Simulation summary

Q: What does r²SCAN+D3(BJ)-ATM give for WC-type molybdenum monophosphide?
A: The resistivity times mean free path, ρλ (in the basal plane) is 12.79 10⁻¹⁶ Ω m² and the resistivity times mean free path, ρλ (along c) is 9.082 10⁻¹⁶ Ω m².

Q: What does r2SCAN give for tetragonal Ag3BiS4 (I-42m)?
A: The lowest optical phonon at the zone centre (negative if imaginary) is 31.94 cm⁻¹.

Q: What does LDA give for orthorhombic Ag2HgSnS2Se2 (Fmm2) (-1.2% (001) biaxial strain)?
A: The volume is 25 Å³/atom.

Q: What does r2SCAN give for tetragonal TiTa2Si2 (P4/mbm)?
A: The lattice constant a is 6.626 Å, the lattice constant c is 3.494 Å, the density is 10.09 g/cm³ and the mean distance to the nearest neighbour is 2.504 Å.

Q: What does PBEsol+SOC give for tetragonal Li2BeSnS4 (I-4)?
A: The mean electron mass is 0.43 m_e.

Task: estimate the DD-RSH-CAM result for orthorhombic Sn3GeO8 (Immm).
Answer: theoretical band gap 4.3 eV

Q: What does AK13 give for Cd2Zn2STe3 (Amm2)?
A: The mean electron mass is 0.23 m_e.

Q: What does r2SCAN give for monoclinic Cu2CdSiS2Te2 (C2) (uniaxial strain ∥ [001]: +1%)?
A: The theoretical smallest direct gap is 0.958 eV.

Measurements on Sr3NSb (Pm-3m) find a band gap of 1.15 eV (powder, diffuse reflectance).
Task: estimate the HSE12s result for inverse perovskite Sr3NSb.
Answer: theoretical band gap 1.0 eV

Q: What does r²SCAN+D4 give for monoclinic InBiSb2O6 (Pc)?
A: The mean electron mass is 0.64 m_e.

Task: estimate the rev-vdW-DF2 result for hexagonal CdWN2 (P6_3mc).
Answer: theoretical band gap 0.0 eV

Q: What does HSE06 give for rhombohedral CdScS2 (R-3m)?
A: The density of states within about 0.2 eV of the Fermi level is 0.541 states/eV per atom, the mean Fermi velocity is 3.947 10⁵ m/s, the shear modulus (Hill average) is 17.49 GPa, the Young's modulus (Hill average) is 46.34 GPa, the elastic constant C11 is 103.1 GPa and the elastic constant C12 is 32.30 GPa.